| Formula | Symmetry | Case | Theory | Remark | Volume [Å³ per atom] | experiment |
|---|---|---|---|---|---|---|
| Sr2GaVN4 | P4mm, tetragonal | - | DFT-PBEsol | - | 14 | - |
| trigonal Te | - | - | MACE-MPA-0 (machine-learned potential) | doubtful: it relaxed to a cell whose proportions differ from the given one's by over 8% | 33 | volume = 33.99 Å³/atom (diffraction) |
| Mn2HgSeTe2 | P3m1, trigonal | - | SevenNet-0 (machine-learned potential) | not the ground state | 31 | - |
| AgTlTe | Pnma, orthorhombic | +1.6% (001) biaxial strain | PET-OMAD-S (machine-learned potential) | - | 27 | unstrained AgTlTe (Pnma): volume = 27.63 Å³/atom (diffraction) |
| isoferroplatinum (Pt3Fe) | - | - | DFT-r2SCAN | not the ground state | 15 | volume = 14.42 Å³/atom (diffraction) |
| WHfSi2 | Pmc21, orthorhombic | - | SevenNet-0 (machine-learned potential) | - | 16 | - |
| GaAlN2 | Pmc21, orthorhombic | -2% strain applied along the [010] axis | CHGNet 0.3.0 (machine-learned potential) | - | 11 | - |
| LuScTaNbO8 | P2, monoclinic | +3% (010) biaxial strain | DFT-PBE | - | 13 | - |
| alpha-Fe | - | initial structure: BCC | DFT-r2SCAN | - | 12 | volume = 11.64 Å³/atom (10 K, diffraction) |
| WMo3S8 | Pmm2 | +1% biaxial strain in the (010) plane | r2SCAN+rVV10 | - | 18 | - |
| Zr2Fe3Ge | P63/mmc, hexagonal | +2% strain applied along the [0001] axis | DFT-PBE | - | 15 | - |
| SbB5P6 | Cm, monoclinic | - | DFT-PBE | - | 14 | - |
| CsCl-type AlIr | - | - | LAK | - | 14 | - |
| SiC | P-6m2, hexagonal | - | non-SCC DFTB (tight binding) | - | 12 | SiC (R3m): volume = 10.33 Å³/atom (diffraction) |
| Sr2ZrRuO6 | I4/m | -2.4% biaxial strain in the (100) plane | DFT-PBE | - | 13 | - |
| SnRuAs2 | R3m, rhombohedral | under 0.5 GPa | TPSS | - | 24 | - |
| Sn2F3I | Cmcm, orthorhombic | +1% strain applied along the [100] axis | PET-MAD-S 1.6 (machine-learned potential) | - | 23 | unstrained Sn2F3I (Cmcm): volume = 22.97 Å³/atom (diffraction) |
| SiSe2 | P6222, hexagonal | - | DFT-PBE | - | 33 | SiSe2 (Ibam): volume = 28.28 Å³/atom (diffraction) |
| V2TaTiC4 | P2/c, monoclinic | -1.5% (100) biaxial strain | GFN1-xTB (tight binding) | doubtful: it relaxed to a cell whose proportions differ from the given one's by over 8% | 8 | - |
| PtPdSi2 | P21/m, monoclinic | - | DFT-PBE | - | 15 | - |
| AgCu2Al | R3m, rhombohedral | - | PET-OMat-S (machine-learned potential) | - | 14 | - |
| cubic perovskite AlBiO3 | Pm-3m, cubic | under 5 GPa | DFT-r2SCAN | - | 10 | - |
| In2AsSb | P3m1, trigonal | - | DFT-PBE | - | 33 | - |
| TiWO5 | Pmn21, orthorhombic | +1% (010) biaxial strain | DFT-PBE | - | 14 | - |
| HgSTe4 | Pmmn, orthorhombic | - | DFT-r2SCAN | - | 33 | - |
| Ti2Ir3Pt3B2 | P4mm | at 3 GPa | MACE-MPA-0 (machine-learned potential) | - | 14 | - |
| bcc Al | - | - | DFT-PBE | - | 17 | Al (Fm-3m): volume = 16.41 Å³/atom (diffraction) |
| Fe3Pt2Pd3Mn4 | P2/m, monoclinic | - | PET-OMat-S (machine-learned potential) | not the ground state | 14 | - |
| cubic SrSnO3 | - | under 8 GPa | DFT-r2SCAN | - | 13 | SrSnO3 (Pnma) at ambient pressure: volume = 13.07 Å³/atom (diffraction) |
| La2TiFeO6 | P4/mmm, tetragonal | - | PET-OMat-S (machine-learned potential) | - | 12 | - |
| ZrWO5 | Pmm2 | at 10 GPa | DFT-PBE | - | 13 | - |
| NbMo2CN2 | P3m1, trigonal | - | SevenNet-0 (machine-learned potential) | - | 11 | - |